First-principles data

| Compound | Symmetry | System | experiment | Functional | Remark | Result |
|---|---|---|---|---|---|---|
| Ga2Ge4O11 | P-1 | - | - | r2SCAN+D3(BJ) | - | formation enthalpy -1.85 eV/atom |
| Mo4S3Se3Te2 | P3m1 | +1.6% (0001) biaxial strain | - | PET-OMat-S+D3(BJ) (machine-learned potential) | - | E(ε) − E(0) 6.731 meV/atom; average in-plane normal stress (+ tensile, − compressive) 3.313 GPa |
| CuPt-ordered GaAlAs2 | R3m | -1.5% uniaxial strain along [0001] | - | CHGNet 0.3.0 (machine-learned potential) | - | E(ε) − E(0) 0.694 meV/atom; σ (uniaxial, tension positive) -0.518 GPa |
| Li2TaNbO6 | P4/m | at 8 GPa | - | GGA-PBE | - | mean atomic volume 11.0 Å^3/atom |
| B1 ErS | - | - | - | GGA-PBE | not the ground state | elastic Debye temperature θD 311.8 K |
| GaSe | - | free-standing 2D crystal | - | GGA-PBEsol | - | electron effective mass m* 0.15 m_0 |
| ScInN2 | P-3m1 | - | - | PET-MAD-S 1.6 (machine-learned potential) | - | transverse acoustic velocity vT in polycrystalline form 4.403 km/s; elastic Debye temperature θD 636.1 K |
| SnZnSe2 | R-3m | - | - | PET-MAD-S 1.6 (machine-learned potential) | - | lowest optical phonon frequency at Γ (imaginary shown as negative) -61.98 cm-1 |
| Hf2Al3C4 | P63/mmc | - | - | r²SCAN | - | mean atomic volume 11.7 Å^3/atom |
| Mn3Co2Ni | P-3m1 | - | - | LDA | - | near-Fermi-level density of states (DOS, window half-width ≈ 0.2 eV) 1.479 states/eV per atom; electron spin polarization in an energy window around EF 17.45 %; largest local magnetic moment (spin contribution) 2.766 Bohr magnetons |
| ReMoO6 | - | free-standing 2D crystal | - | LDA | - | density of states at the Fermi level 0.200 states/eV per atom |
| WGeSi | I4mm | - | - | GGA-PBE | - | near-Fermi-level density of states (DOS, window half-width ≈ 0.2 eV) 0.154 states/eV per atom; ⟨vF⟩ 5.046 10⁵ m/s |
| SrMgNi4O8 | I-4m2 | antiferromagnetic order between adjacent (100) planes | - | GGA-PBEsol | - | computed smallest valence-to-conduction band gap at the same k-point 0.365 eV |
| Ni2GeSi | P21/m | +2% (001) biaxial strain | - | MACE-MPA-0 (machine-learned potential) | - | mean atomic volume 13.1 Å^3/atom |
| GeSiN2O | Cm | -1% (001) biaxial strain | - | LDA | - | computed smallest valence-to-conduction band gap at the same k-point 3.668 eV |
| NaMnP | P4/nmm | -1% (100) biaxial strain | - | GGA-PBEsol | - | net spin moment 0.42 Bohr magnetons per atom |
| wurtzite LiBr | P63mc | - | LiBr (Fm-3m): volume 20.81 Å³/atom (diffraction) | PBE+D3(BJ) | - | mean atomic volume 24.5 Å^3/atom |
| ZrTe2 | P-3m1 | -0.75% (0001) biaxial strain | - | PBE+D3(BJ) | - | near-Fermi-level density of states (DOS, window half-width ≈ 0.2 eV) 0.347 states/eV per atom; ⟨vF⟩ 5.542 10⁵ m/s; E(ε) − E(0) 0.880 meV/atom; average in-plane normal stress (+ tensile, − compressive) -0.656 GPa |
| ScAlN2 | Cm | -1.5% strain applied along the [001] axis | - | LAK | - | electron effective mass m* 0.95 m_0 |
| PtPdSi2 | P21/m | -1% strain applied along the [100] axis | - | GGA-PBEsol | - | mean atomic volume 14.7 Å^3/atom |
| RuCo2NiSi8 | P2/m | +1% (001) biaxial strain | - | GGA-PBEsol | - | longest Co–neighbour distance in the first coordination sphere 2.348 angstrom; perpendicular strain ε⊥ along the (001) normal -0.930 % |
| KCuSeO6 | P312 | at 12 GPa | - | mBJ | - | electron effective mass m* 2.58 m_0 |
| CoNi4Si10 | R-3m | at 6 GPa | - | GGA-PBEsol | - | mean atomic volume 12.4 Å^3/atom |
| WPtSe4 | P2/m | at 1 GPa | - | rVV10 | - | longest Se–neighbour distance in the first coordination sphere 2.617 angstrom; ΔV/V0 -2.218 % |
| CsCl-type RbBr | - | in the unit cell of CsBr | unstrained RbBr (rocksalt, Fm-3m): band gap 7.4 eV | GW (G0W0 from PBE) | - | computed VBM–CBM gap 6.24 eV |
| ScAl3N4 | Cm | - | - | GGA-PBE | doubtful: it includes the strain energy of another functional's geometry | formation enthalpy -1.34 eV/atom |
| Cd3Zn3C2Se2 | Cmm2 | - | - | PET-MAD-S 1.6 (machine-learned potential) | - | formation enthalpy 0.25 eV/atom |
| Pb2Ge2Se3Te3 | Cm | +1.5% (001) biaxial strain | - | rVV10 | - | near-Fermi-level density of states (DOS, window half-width ≈ 0.2 eV) 0.595 states/eV per atom; E(ε) − E(0) 1.331 meV/atom; average in-plane normal stress (+ tensile, − compressive) 0.455 GPa |
| V3WS8 | Imm2 | on the lattice of Mo3WS8 | - | PBE+D3(BJ) | - | computed VBM–CBM gap 0.00 eV |
| SnPbSi2Ge4 | I-4 | - | - | r²SCAN | - | formation enthalpy 0.10 eV/atom |
| Si4CSn3 | Pm | - | - | r²SCAN | - | near-Fermi-level density of states (DOS, window half-width ≈ 0.2 eV) 0.183 states/eV per atom |
| zinc-blende GaAs | F-43m | - | band gap 1.42 eV (cubic, direct) | r²SCAN | - | computed smallest valence-to-conduction band gap at the same k-point 0.936 eV |